DFT results

formula & space group & system & experiment & theory & remark & result \\
\hline
AlLa & Pm-3m, cubic & - & - & AM05 & - & density of electronic states g(E) within roughly 0.2 eV on either side of the Fermi level 0.435 states/eV per atom; mean magnitude of the group velocity on the Fermi surface 4.123 10⁵ m/s \\
V$_{2}$Ag$_{3}$ & I4/mmm, tetragonal & - & - & MACE-MPA-0 (machine-learned potential) & - & enthalpy of formation 0.36 eV atom⁻¹ \\
TaRh$_{2}$ & Cmcm, orthorhombic & ε$_{biax}$ = -1.2% in the (010) plane & - & r²SCAN & - & a-axis lattice constant 3.756 Å; lattice parameter b 12.20 Å; c-axis length 3.885 Å; mass density 14.43 g/cm^3; mean nearest-neighbour distance 2.657 Å; distance from tantalum to the closest atom in its first coordination shell 2.630 Å \\
Na$_{2}$YAgI$_{6}$ & R3, rhombohedral & - & - & HSE06 & - & enthalpy of formation -1.36 eV atom⁻¹ \\
Rb$_{2}$KInI$_{4}$ & P2/m, monoclinic & - & - & PBEsol & - & enthalpy of formation -1.36 eV atom⁻¹ \\
In$_{2}$Ga$_{2}$PSb$_{3}$ & Cm, monoclinic & at p = 6 GPa & - & r²SCAN & - & largest Ga–ligand distance in the first coordination shell 2.602 Å; volumetric strain -8.677 % \\
CdPbAs$_{2}$ & P-4m2, tetragonal & in the CdSnAs$_{2}$ lattice & - & r²SCAN & - & density of electronic states g(E) within roughly 0.2 eV on either side of the Fermi level 0.097 states/eV per atom \\
CuSn & P2$_{1}$/m, monoclinic & - & - & optB88-vdW & doubtful: it includes the strain energy of another functional's geometry & enthalpy of formation 0.06 eV atom⁻¹ \\
zincblende BeSe & - & ε$_{biax}$ = +1.2% in the (111) plane & - & GFN1-xTB (tight binding) & - & V/N 17.4 A^3/atom \\
Cs$_{2}$TaNbO$_{6}$ & Imm2, orthorhombic & - & - & HSE06 & - & theoretical minimum direct band gap 5.631 eV; directionally averaged hole effective mass (harmonic mean) 3.439 m0 \\
ZrVI$_{6}$ & P-31m, trigonal & at p = 8 GPa & - & mBJ & not the ground state & largest local spin magnetic moment μ$_{spin}$ 2.097 μ_B \\
Co$_{4}$Al$_{3}$Sn & P4/mmm, tetragonal & - & - & PBEsol & - & minimum optical phonon frequency ω$_{min}$ at the Γ point (imaginary modes negative) 92.60 cm-1 \\
Ag$_{2}$LaAs$_{2}$ & P-3m1, trigonal & - & - & PBEsol & - & enthalpy of formation -0.57 eV atom⁻¹ \\
FeNi$_{4}$ & Immm, orthorhombic & - & - & WC & - & density of electronic states g(E) within roughly 0.2 eV on either side of the Fermi level 1.187 states/eV per atom; electron spin polarization in an energy window around E$_{F}$ -72.60 %; largest local spin magnetic moment μ$_{spin}$ 2.687 μ_B \\
Lu2O2Se & P-3m1 & - & - & r²SCAN & - & static ε$_{r}$ 13.6 \\
Cs2MgH4 & I4/mmm & - & Cs2MgH4 (Pnma): volume = 23.59 Å³/atom (diffraction) & rev-vdW-DF2 & - & V/N 19.6 A^3/atom \\
In$_{2}$AlGaTe$_{4}$ & Cm, monoclinic & - & - & PBEsol & - & V/N 29.3 A^3/atom \\
ZnWN$_{2}$ & P6$_{3}$/mmc, hexagonal & ε$_{biax}$ = -1.5% in the (10-10) plane & - & PBEsol & - & V/N 9.6 A^3/atom \\
AlVO$_{4}$ & F-43m, cubic & ε$_{biax}$ = -2% in the (001) plane & - & LDA & - & V/N 20.4 A^3/atom \\
BaCuSiGe2 & I4mm & - & - & PET-OMat-S (machine-learned potential) & - & C$_{44}$ 46.46 GPa; ν$_{VRH}$ 0.272; longitudinal wave speed c$_{L}$ in a polycrystal 4.321 km s⁻¹; polycrystalline transverse sound velocity 2.418 km s⁻¹; Debye temperature from elastic constants 290.4 K \\
Ti$_{5}$Cu & P4/mmm, tetragonal & - & - & MACE-MPA-0 (machine-learned potential) & - & V/N 16.4 A^3/atom \\
TiNiSi$_{4}$ & P4/mmm, tetragonal & ε$_{biax}$ = -1.6% in the (100) plane & - & r²SCAN & - & dimensionless electron–phonon coupling λ$_{el}$-ph 0.238; electron mean free path (EMFP) at room temperature 11.03 nm \\
RhCuAl & P-3m1, trigonal & - & - & PBEsol & - & ρλ product along [001] 10.90 10⁻¹⁶ Ω m² \\
RhB$_{2}$ & Pmmn, orthorhombic & - & - & PET-MAD-S 1.6 (machine-learned potential) & - & V/N 9.2 A^3/atom \\